{"compound": "TaNbC2", "space_group": "Cm", "method": "PET-OMAD-S (machine-learned potential)", "formation enthalpy [eV per atom]": -0.66}
{"compound": "ZrTaSe2Te2", "space_group": "P-3m1", "system": "at 1 GPa", "method": "HSE06+D3(BJ)", "computed energy band gap [eV]": 0.00}
{"compound": "trigonal Al₆CoCu₂Ir", "space_group": "No. 164", "system": "ordering with P3̄m1 symmetry, 33% of pairs unlike", "method": "MACE-MPA-0 (machine-learned potential)", "volume [Å3/atom]": 14.8}
{"compound": "trigonal Al₃Cu₂", "space_group": "No. 164", "system": "biaxially strained by -0.8% in the (101̄0) plane", "measured": "unstrained Al3Cu2 (P-3m1): a = 4.106, c = 5.094 Å (powder)", "method": "r²SCAN", "unit-cell edge length c [Å]": 4.950, "mass density [g/cm3]": 4.808, "average nearest-neighbour interatomic distance [Å]": 2.440, "minimum first-shell coordination distance d_min of Cu [Å]": 2.427, "longest Cu–neighbour distance in the first coordination sphere [Å]": 2.881, "strain perpendicular to the (101̄0) plane [%]": 0.591}
{"compound": "orthorhombic BaO₃Zn₂", "space_group": "No. 71", "method": "r²SCAN", "hole effective mass (harmonic mean over directions) [m_e]": 0.940}
{"compound": "hexagonal GaInN₂Y₄", "space_group": "No. 187", "method": "r2SCAN+SOC", "formation enthalpy [eV per atom]": -1.20}
{"compound": "monoclinic calcium sulphite", "space_group": "No. 14", "method": "MACE-MPA-0 (machine-learned potential)", "volume [Å3/atom]": 14.0}
{"compound": "cubic Ac₂KOsSe₆", "space_group": "No. 225", "method": "SevenNet-0 (machine-learned potential)", "formation enthalpy [eV per atom]": -0.76}
{"compound": "trigonal CaI₆RbSb", "space_group": "No. 149", "method": "GGA-PBEsol", "Voigt–Reuss–Hill shear modulus [GPa]": 3.15, "E_VRH [GPa]": 8.40, "elastic stiffness c11 [GPa]": 19.03, "elastic stiffness c12 [GPa]": 11.22, "elastic stiffness c13 [GPa]": 6.83}
{"compound": "rhombohedral C₃Ga₂Nb₅", "space_group": "No. 166", "method": "MACE-MPA-0 (machine-learned potential)", "Voigt–Reuss–Hill shear modulus [GPa]": 100.2, "E_VRH [GPa]": 257.7, "elastic stiffness c11 [GPa]": 317.6, "elastic stiffness c12 [GPa]": 132.2, "elastic stiffness c13 [GPa]": 149.4, "elastic stiffness c33 [GPa]": 308.1}
{"compound": "monoclinic CNNbV", "space_group": "No. 12", "method": "PET-MAD-S 1.6 (machine-learned potential)", "bulk modulus K [GPa]": 257}
{"compound": "trigonal SSe₃Te₂Zr₃", "space_group": "No. 156", "method": "r2SCAN-L", "remark": "doubtful: it includes the strain energy of another functional's geometry", "formation enthalpy [eV per atom]": -1.37}
{"compound": "tetragonal Al₅NiRh₄", "space_group": "No. 123", "system": "at the lattice parameters of Co₄NiAl₅", "method": "r²SCAN", "average nearest-neighbour interatomic distance [Å]": 2.441, "average Rh-site bond length (8 nearest neighbors) [Å]": 2.471}
{"compound": "tetragonal Ti₈W", "space_group": "No. 139", "method": "PET-OMat-S (machine-learned potential)", "frequency of the lowest Γ-point optical mode (negative values denote imaginary frequencies) [cm⁻¹]": -90.27}
{"compound": "2H-copper(I) aluminate", "system": "uniaxial [112̄0] strain of +2.4%", "method": "vdW-DF-C09", "computed energy band gap [eV]": 1.94}
{"compound": "trigonal GaInNSb", "space_group": "No. 156", "system": "at 6 GPa", "method": "HSE", "computed energy band gap [eV]": 0.00}
{"compound": "ZrVCu2Sn4", "space_group": "P4mm", "method": "HSE", "formation enthalpy [eV per atom]": -0.10}
{"compound": "rhombohedral BrCl₂Rb", "space_group": "No. 166", "method": "PET-OMAD-S (machine-learned potential)", "elastic stiffness c44 [GPa]": 4.63, "νH": 0.317, "polycrystalline longitudinal elastic wave velocity vl [km/s]": 2.376, "speed of sound (shear waves, polycrystal) [km/s]": 1.231, "elastic-constant Debye temperature TD [K]": 132.2}
{"compound": "cubic CoGaMnTi", "space_group": "No. 216", "system": "biaxially strained by -2.4% in the (001) plane", "method": "PBEsol+DMFT", "largest lasting magnetic moment of any d shell in the paramagnetic regime [Bohr magnetons]": 1.149, "max. d-shell μ_inst [Bohr magnetons]": 2.114, "quasi-particle mass in units of the bare band mass": 1.918}
{"compound": "monoclinic Au₂Ge₂Sc₃Zn₂", "space_group": "No. 8", "method": "vdW-DF3-opt2", "volume [Å3/atom]": 17.7}
{"compound": "orthorhombic AlAs₅B₄", "space_group": "No. 44", "method": "HSE", "computed Eg^dir [eV]": 1.267}
{"compound": "monoclinic Co₄Cu₅Ni", "space_group": "No. 8", "system": "biaxially strained by -1.2% in the (100) plane", "method": "GGA-PBEsol", "density of states N(E) averaged over approximately EF ± 0.2 eV [states/eV per atom]": 1.014, "spin polarization near EF [%]": -64.17, "highest spin magnetic moment among all atomic sites [Bohr magnetons]": 1.561, "strain energy [meV atom⁻¹]": 3.389, "average in-plane normal stress (+ tensile, − compressive) [GPa]": -3.991}
{"compound": "tetragonal NiPtRu₂Si₂", "space_group": "No. 123", "method": "optB86b-vdW", "frequency of the lowest Γ-point optical mode (negative values denote imaginary frequencies) [cm⁻¹]": 89.08}
{"compound": "rhombohedral Ge₂Hf₃N₈Si", "space_group": "No. 160", "method": "HSE", "computed Eg^dir [eV]": 0.892}